Within HLE17, copper(II) tantalate in P$\bar{4}$2$_{1}$m is found to have a total magnetic moment per atom of 0.11 μB per atom.
Fe6GaIn in P4/mmm was studied in rMS-RPBEl, where its total magnetic moment per atom equals 1.79 μB per atom.
cubic perovskite SrFeO3 in Pm-3m (+2% biaxial strain in the (111) plane, other dimensions held) was studied in GGA-PBEsol, where its total magnetic moment per atom equals 0.69 μB per atom. Measurements on unstrained SrFeO3 (Pm-3m) find a saturation moment per atom of 0.7 μB (in a saturating field, 4 K, pulsed-field magnetization along [111]).
Within rev-vdW-DF2, AuFeFBr$_{3}$ in P1 is found to have a total magnetic moment per atom of 0.00 μB per atom.
Within GGA-PBEsol, CoIr$_{2}$In$_{3}$ in P$\bar{3}$m1 (in the CoNi$_{2}$In$_{3}$ lattice) is found to have a total magnetic moment per atom of 0.11 μB per atom.
Within r2SCAN+SOC, Fe$_{2}$O in P$\bar{3}$m1 is found to have a total magnetic moment per atom of 2.27 μB per atom.
Within r2SCAN+rVV10, V$_{2}$MoTe$_{6}$ in P$\bar{1}$ (remark: doubtful) is found to have a total magnetic moment per atom of 0.19 μB per atom.
Within r2SCAN meta-GGA, L10 NiFe in P4/mmm (+1.5% uniaxial strain along [110]) is found to have a total magnetic moment per atom of 1.77 μB per atom. As measured, unstrained Fe0.5Ni0.5 (alloy, Fm-3m) has a saturation moment per atom of 1.65 μB (magnetisation).
Within GGA-PBEsol, Fe$_{3}$Ir$_{3}$Co$_{8}$ in Cmmm (+3% strain along [010], no Poisson relaxation) is found to have a total magnetic moment per atom of 1.53 μB per atom.
Within PBEsol+SOC, Fe$_{3}$Zn in Fm$\bar{3}$m is found to have a total magnetic moment per atom of 1.71 μB per atom.
Within HSE06 hybrid DFT, NbVF$_{6}$ in I4/mmm (+2% biaxial strain in (110), no Poisson relaxation) is found to have a total magnetic moment per atom of 0.00 μB per atom.
MgLa$_{2}$CrO$_{6}$ in R$\bar{3}$ (under biaxial strain of +1.6% in the (0001) plane) was studied in GGA-PBEsol, where its total magnetic moment per atom equals 0.20 μB per atom.
Na3CrBr6 in P-31c (on the lattice of Na3CrCl6) was studied in PBE0, where its total magnetic moment per atom equals 0.30 μB per atom.
Within GGA-PBEsol, CoPdPt in Imm2 is found to have a total magnetic moment per atom of 0.89 μB per atom.
FePb in P6/mmm (magnetic configuration: parallel) was studied in PBEsol+SOC, where its total magnetic moment per atom equals 1.10 μB per atom.
Within GGA-PBEsol, TiTaO$_{4}$ in P2/c is found to have a total magnetic moment per atom of 0.16 μB per atom.
TiVO$_{4}$ in C2/m was studied in r2SCAN-L, where its total magnetic moment per atom equals 0.17 μB per atom.
Bi$_{2}$RuAlO$_{6}$ in R$\bar{3}$m (in the Bi$_{2}$RuFeO$_{6}$ lattice) was studied in r2SCAN meta-GGA, where its total magnetic moment per atom equals 0.10 μB per atom.
Within HSE06 hybrid DFT, WFe$_{2}$Ni in P4/mmm (remark: doubtful) is found to have a total magnetic moment per atom of 0.52 μB per atom.
CoNi$_{2}$Pt$_{3}$Al$_{6}$ in Pm (in the CoNi$_{2}$Cu$_{3}$Al$_{6}$ lattice) was studied in HSE06 hybrid DFT, where its total magnetic moment per atom equals 0.16 μB per atom.
Within DFT-LDA, hcp Co in P63/mmc (spins 90° spiral) is found to have a total magnetic moment per atom of 0.00 μB per atom. Experiment gives Co (P63/mmc) a saturation moment per atom of 1.71 μB.
VMnAl$_{2}$ in P4/mmm was studied in HSE06 hybrid DFT, where its total magnetic moment per atom equals 0.92 μB per atom.
Fe3Cu in P63/mmc was studied in r2SCAN+rVV10, where its total magnetic moment per atom equals 2.09 μB per atom.
MnNi$_{2}$InN in P4/mmm was studied in GGA-PBEsol (remark: doubtful), where its total magnetic moment per atom equals 0.40 μB per atom.
rubidium hexafluorouranate(IV) in P$\bar{6}$2m was studied in HISS, where its total magnetic moment per atom equals 0.22 μB per atom.
UPtSn in P-62m (+1.5% uniaxial strain along [1-100], other dimensions held) was studied in DFT-LDA, where its total magnetic moment per atom equals 0.87 μB per atom.
Within GGA-PBEsol, Hf$_{2}$Mn$_{4}$Al$_{3}$ in P$\bar{3}$m1 (in the Ti$_{2}$Mn$_{4}$Al$_{3}$ lattice) is found to have a total magnetic moment per atom of 0.33 μB per atom.
CoCu3 in Pm-3m was studied in r2SCAN+rVV10, where its total magnetic moment per atom equals 0.43 μB per atom.
VPt$_{3}$S$_{3}$Se$_{5}$ in P3m1 was studied in MS0, where its total magnetic moment per atom equals 0.10 μB per atom.
Within PBEsol+SOC, LaOsSbO$_{6}$ in P312 is found to have a total magnetic moment per atom of 0.19 μB per atom.
Within optB88-vdW, Fe6CN2 in P-31m is found to have a total magnetic moment per atom of 0.95 μB per atom.
CdCoF$_{5}$ in Immm (FM spin arrangement) was studied in BLYP+SOC, where its total magnetic moment per atom equals 0.48 μB per atom.